Calculated properties

Y2CuZnAs2O2 [P-4m2], +2.4% (110) biaxial strain, out-of-plane dimension fixed by DFT (r2SCAN) => electronic DOS in a window of about ±0.2 eV centered on the Fermi energy 0.177 states/eV per atom, elastic strain energy 11.05 meV atom⁻¹, mean in-plane normal stress in the tension-positive convention 4.128 GPa
RhNiAl2 [Pmma] by DFT (r2SCAN) => electronic DOS in a window of about ±0.2 eV centered on the Fermi energy 0.414 states/eV per atom, structural energy difference relative to the P4/mmm form 2.83 meV atom⁻¹
Sc3Sn [P63/mmc] by MVS => electronic DOS in a window of about ±0.2 eV centered on the Fermi energy 1.418 states/eV per atom
PdPt2Sb2 [R-3m], +2% [1-100] uniaxial strain, lateral dimensions fixed by hybrid DFT (HSE06) => electronic DOS in a window of about ±0.2 eV centered on the Fermi energy 0.324 states/eV per atom, elastic strain energy 4.004 meV atom⁻¹, longitudinal stress in uniaxial tension (+) or compression (−) 3.287 GPa
TiAuZnAl [Pmmm] by DFT (r2SCAN) => electronic DOS in a window of about ±0.2 eV centered on the Fermi energy 0.512 states/eV per atom, mean carrier speed at the Fermi energy 4.788 10⁵ m/s
CdAl3N [Pm-3m], on the lattice of CdSc3N by hybrid DFT (HSE06) => electronic DOS in a window of about ±0.2 eV centered on the Fermi energy 0.426 states/eV per atom
Ca3CoC4 [C2/m] by HSEsol => electronic DOS in a window of about ±0.2 eV centered on the Fermi energy 0.202 states/eV per atom
Zr3Te5Se [R3], in the Pt3Te5Se lattice by rVV10 => electronic DOS in a window of about ±0.2 eV centered on the Fermi energy 0.379 states/eV per atom
RhPtZnIn [Pmmm] by MS0 => electronic DOS in a window of about ±0.2 eV centered on the Fermi energy 0.273 states/eV per atom, mean carrier speed at the Fermi energy 6.529 10⁵ m/s
CaAgGa2Si [Imm2], on the lattice of CaCuGa2Si by hybrid DFT (HSE06) => electronic DOS in a window of about ±0.2 eV centered on the Fermi energy 0.157 states/eV per atom
V4AlSnC2 [P-6m2] by r2SCAN+SOC => electronic DOS in a window of about ±0.2 eV centered on the Fermi energy 0.560 states/eV per atom
Zr3Sn [Pmmn] by hybrid DFT (HSE06) => electronic DOS in a window of about ±0.2 eV centered on the Fermi energy 0.639 states/eV per atom
Hf2Si (dihafnium silicide) [I4/mcm], uniaxial [110] strain of +1% by hybrid DFT (HSE06) => electronic DOS in a window of about ±0.2 eV centered on the Fermi energy 0.337 states/eV per atom, elastic strain energy 1.386 meV atom⁻¹, longitudinal stress in uniaxial tension (+) or compression (−) 2.368 GPa
MnIrCoGe [F-43m] by DFT (PBEsol) => electronic DOS in a window of about ±0.2 eV centered on the Fermi energy 0.270 states/eV per atom, mean carrier speed at the Fermi energy 5.649 10⁵ m/s, spin polarization ratio near the Fermi energy 97.14 %, GH 74.14 GPa, Hill-averaged Young's modulus 201.3 GPa, c11 290.4 GPa
gamma′-Ni3Al [Pm-3m] by LDA+SOC => electronic DOS in a window of about ±0.2 eV centered on the Fermi energy 1.048 states/eV per atom, maximum local spin moment 0.196 Bohr magnetons, max. abs. orbital moment on a single atom 0.013 Bohr magnetons; vs observed: ordered moment = 0.075 μB (cubic Cu3Au type (L1_2), for Ni, magnetisation)
α-ThSi2-type strontium disilicide by WC => electronic DOS in a window of about ±0.2 eV centered on the Fermi energy 0.306 states/eV per atom
Ru2Rh [P63/mmc] by OFR2 => electronic DOS in a window of about ±0.2 eV centered on the Fermi energy 0.981 states/eV per atom
Ca2Cu3 [P-3m1] by DFT (LDA) => electronic DOS in a window of about ±0.2 eV centered on the Fermi energy 0.559 states/eV per atom
Zr3Ti3Ge2As [P-62m], (0001) plane strained biaxially by -1% by r2SCAN+D3(BJ) => electronic DOS in a window of about ±0.2 eV centered on the Fermi energy 0.340 states/eV per atom, elastic strain energy 2.433 meV atom⁻¹, mean in-plane normal stress in the tension-positive convention -2.232 GPa
MoSi2-type Au2Al [I4/mmm], +0.8% uniaxial strain along [110] by OFR2 => electronic DOS in a window of about ±0.2 eV centered on the Fermi energy 0.241 states/eV per atom, mean carrier speed at the Fermi energy 11.57 10⁵ m/s, elastic strain energy 0.337 meV atom⁻¹, longitudinal stress in uniaxial tension (+) or compression (−) 0.817 GPa
CaOs2As2 [I4/mmm] by DFT (LDA) => electronic DOS in a window of about ±0.2 eV centered on the Fermi energy 0.332 states/eV per atom
TaMo3N4 [P-3m1] by hybrid DFT (HSE06) => electronic DOS in a window of about ±0.2 eV centered on the Fermi energy 0.273 states/eV per atom, GH 247.9 GPa, Hill-averaged Young's modulus 613.1 GPa, c11 677.2 GPa, c12 235.9 GPa, c13 211.9 GPa
TiNb [Fd-3m] by DFT (r2SCAN) => electronic DOS in a window of about ±0.2 eV centered on the Fermi energy 1.889 states/eV per atom, mean carrier speed at the Fermi energy 3.342 10⁵ m/s, GH 16.92 GPa, Hill-averaged Young's modulus 48.82 GPa, c11 169.9 GPa, c12 128.4 GPa; vs observed: Ti0.5Nb0.5 (alloy, β, Im-3m): Young's modulus = 85 GPa (polycrystal, annealed 800 C, water quenched)
NiAlGe [F-43m], uniaxial [110] strain of +2.4% by rev-vdW-DF2 => electronic DOS in a window of about ±0.2 eV centered on the Fermi energy 0.358 states/eV per atom, mean carrier speed at the Fermi energy 8.503 10⁵ m/s, elastic strain energy 3.592 meV atom⁻¹, longitudinal stress in uniaxial tension (+) or compression (−) 3.307 GPa